Computed values

We ran PET-OMAD-S (machine-learned potential) on AgCl$_6$Cs$_2$In double perovskite (Fm$\bar{3}$m) and found that its cell volume per atom is 28.0 Å³/atom. In the lab, it shows a volume of 28.68 Å³/atom (213 K, diffraction).
We ran PBE+D3 on rhombohedral AsI$_3$ (R$\bar{3}$) and found that its cell volume per atom is 38.2 Å³/atom. In the lab, AsI3 (R-3) shows a volume of 40.19 Å³/atom (diffraction).
We ran PBE+U on rhombohedral Co$_3$Cu$_3$O$_8$W (R$\bar{3}$m) and found that its cell volume per atom is 11.2 Å³/atom.
When NiAs-type CrTe is calculated with BLYP, the cell volume per atom is 25.4 Å³/atom. Experimentally, CrTe (P63/mmc) has a volume of 21.31 Å³/atom (diffraction).
We ran DFT-PBE on rutile TaO2 (P42/mnm) and found that its cell volume per atom is 12.0 Å³/atom. Experiment gives TaO2 (I41/a) a volume of 11.31 Å³/atom (diffraction).
When TiRuIrAl (P4mm) (at 9 GPa) is calculated with optB88-vdW, the cell volume per atom is 13.7 Å³/atom.
We ran DFT-r2SCAN on double perovskite AgBr$_6$Cs$_2$In and found that its cell volume per atom is 33.9 Å³/atom.
When cubic AuBr$_6$GaRb$_2$ (Fm$\bar{3}$m) is calculated with PET-MAD-S 1.6 (machine-learned potential), the cell volume per atom is 30.8 Å³/atom.
We ran PBE+D3(BJ) on monoclinic Hf$_2$Se$_4$Te$_2$Zr (C2/m) (under biaxial strain of +4.5% in the (100) plane) and found that its cell volume per atom is 27.8 Å³/atom.
When NaScNb2O6 (P4/mmm) is calculated with DFT-PBE, the cell volume per atom is 12.6 Å³/atom.
When tetragonal BiO$_2$ (P4$_2$/mnm) (pressurized to 8 GPa) is calculated with DFT (LDA), the cell volume per atom is 14.4 Å³/atom. Experiment gives BiO2 (P21/m) at ambient pressure a volume of 23.80 Å³/atom (298 K, diffraction).
We ran DFT-r2SCAN on griceite (FLi) and found that its cell volume per atom is 7.9 Å³/atom. In the lab, it shows a volume of 8.17 Å³/atom (diffraction).
We ran DFT-r2SCAN on orthorhombic GaS$_2$SbTe (Imm2) (pressurized to 3 GPa) and found that its cell volume per atom is 27.4 Å³/atom.
We ran DFT-r2SCAN on Sb2O3 (P-421c) and found that its cell volume per atom is 17.2 Å³/atom. In experiments on Sb2O3 (Fd-3m), the volume is 17.10 Å³/atom (diffraction).
When hexagonal AgIn (P$\bar{6}$m2) is calculated with DFT-PBE, the cell volume per atom is 21.4 Å³/atom.
When monoclinic GeSi$_4$ (Cm) (under biaxial strain of -1% in the (100) plane) is calculated with Tersoff (force field), the cell volume per atom is 20.2 Å³/atom.